DFT results

formula & symmetry & system & method & remark & result & expt. \\
\hline
BrClV & Cm, monoclinic & - & MACE-MPA-0+D3(BJ) (machine-learned potential) & doubtful & bulk modulus B$_{0}$ 26 GPa & - \\
delta′-NNb & - & +0.8% biaxial strain in the (0001) plane & PET-MAD-S 1.6 (machine-learned potential) & - & cell volume per atom 10.9 Å³ per atom & unstrained NNb (P63/mmc): volume 10.55 Å³/atom (diffraction) \\